LDA gives hexagonal EuCuP [P6₃/mmc, #194] a V/N of 17.9 Å3/atom.
GGA-PBEsol gives hexagonal Ni₄GePt [P-6m2, #187] a V/N of 11.9 Å3/atom.
PET-OMat-S (machine-learned potential) gives trigonal Al₃PBiSb [P3m1, #156] a V/N of 27.8 Å3/atom.
MACE-MPA-0 (machine-learned potential) gives tetragonal Sr₂PtWO₆ [I4/m, #87] a V/N of 14.2 Å3/atom.
r²SCAN gives wurtzite Si₀.₅Ge₀.₅ [P6₃mc, #186] (at 4 GPa) a V/N of 20.4 Å3/atom.
PET-OMAD-S (machine-learned potential) gives trigonal GaAl₂P₃ [P3m1, #156] (-1% biaxial strain in the (11-20) plane) a V/N of 20.1 Å3/atom.
GGA-PBEsol predicts that trigonal ordered In₀.₅Al₀.₅As [P3m1, #156] (+2.4% uniaxial strain along [0001]) has a V/N of 25.8 Å3/atom.
LDA predicts that tetragonal lanthanum strontium aluminate (SrLaAlO₄) [I4mm, #107] has a V/N of 12.2 Å3/atom.
GGA-PBE gives trigonal PbGe₂Se₃ [P-3m1, #164] a V/N of 25.0 Å3/atom.
Experimentally, NaNbO3 (R3c) has a volume of 11.93 Å³/atom (84 K, diffraction). MACE-MPA-0 (machine-learned potential) predicts that N-phase sodium metaniobate has a V/N of 12.6 Å3/atom.
r2SCAN+D4 predicts that rhombohedral ordered AlP₀.₆As₀.₄ [R3m, #160] has a V/N of 21.3 Å3/atom.
GGA-PBEsol gives hexagonal molybdenum monocarbide (MoC) [P6₃mc, #186] a V/N of 11.7 Å3/atom.
revPBE gives tetragonal LiVF₄ [I4₁/a, #88] (spins alternating (001) planes) (remark: doubtful: it relaxed to a cell whose proportions differ from the given one's by over 8%) a V/N of 11.6 Å3/atom.
As measured, ZrN (Fm-3m) has a volume of 11.99 Å³/atom (diffraction). LDA predicts that hexagonal zirconium(III) nitride (ZrN) [P6₃/mmc, #194] has a V/N of 12.1 Å3/atom.
In the lab, unstrained C (Fd-3m) shows a volume of 5.67 Å³/atom (diffraction). non-SCC DFTB (tight binding) gives C [Fd-3m] (+1.5% biaxial strain in the (111) plane) a V/N of 5.8 Å3/atom.
PET-OMAD-S (machine-learned potential) gives tetragonal Na₂AgInP₂ [P-4m2, #115] a V/N of 21.0 Å3/atom.
PET-OMAD-S (machine-learned potential) predicts that Ga3AlAs3Sb [Pmm2] has a V/N of 24.2 Å3/atom.
GGA-PBE predicts that monoclinic RuCo₃ [C2/m, #12] has a V/N of 11.6 Å3/atom.
GGA-PBE predicts that BaSnO2S [P4/mmm] (at 10 GPa) has a V/N of 16.9 Å3/atom.
GGA-PBE predicts that monoclinic ordered Hf₀.₅Zr₀.₂₅Ti₀.₂₅N [Cm, #8] (+0.8% biaxial strain in the (001) plane) has a V/N of 11.5 Å3/atom.
PET-OMAD-S (machine-learned potential) gives orthorhombic HgBe₃S₂Se₂ [Pmm2, #25] (-1% biaxial strain in the (010) plane) a V/N of 17.7 Å3/atom.
rev-vdW-DF2 gives MgGeO2 [P4mm] a V/N of 15.3 Å3/atom.
Experiment gives unstrained LaBN2 (P-1) a volume of 12.64 Å³/atom (diffraction). GGA-PBEsol gives triclinic LaBN₂ [P-1, #2] (-3% biaxial strain in the (010) plane) a V/N of 12.0 Å3/atom.
Experimentally, Sc2H3P3O9 (P63/m) has a volume of 13.52 Å³/atom (293 K, diffraction). r2SCAN+rVV10 predicts that hexagonal Sc₂H₃P₃O₉ [P6₃/m, #176] has a V/N of 13.1 Å3/atom.
LDA gives rhombohedral ordered Mo₀.₂₅W₀.₇₅S₂ [R3m, #160] (-0.75% biaxial strain in the (0001) plane) a V/N of 16.6 Å3/atom.
vdW-DF-C09 predicts that trigonal Ga₆P₅As [P3m1, #156] has a V/N of 21.1 Å3/atom.
As measured, unstrained Sc3InN (Pm-3m) has a volume of 17.60 Å³/atom (diffraction). GGA-PBE predicts that antiperovskite Sc₃InN [Pm-3m, #221] (-1.5% biaxial strain in the (001) plane) has a V/N of 17.4 Å3/atom.
MACE-MPA-0 (machine-learned potential) predicts that orthorhombic CrFePtNi [Pmm2, #25] (-0.75% biaxial strain in the (100) plane) has a V/N of 12.7 Å3/atom.
PET-OMAD-S (machine-learned potential) gives rhombohedral ordered ZnS₀.₆Se₀.₄ [R3m, #160] a V/N of 20.4 Å3/atom.
GGA-PBEsol predicts that tetragonal Cs₂SnPbCl₆ [P4/mmm, #123] (-1% biaxial strain in the (001) plane) has a V/N of 33.9 Å3/atom.
GGA-PBE gives tetragonal YGaN₂ [P-4m2, #115] (+1.5% uniaxial strain along [001]) a V/N of 15.0 Å3/atom.
rVV10 gives trigonal Mn₂AsBr [P3m1, #156] (at 4 GPa) a V/N of 20.4 Å3/atom.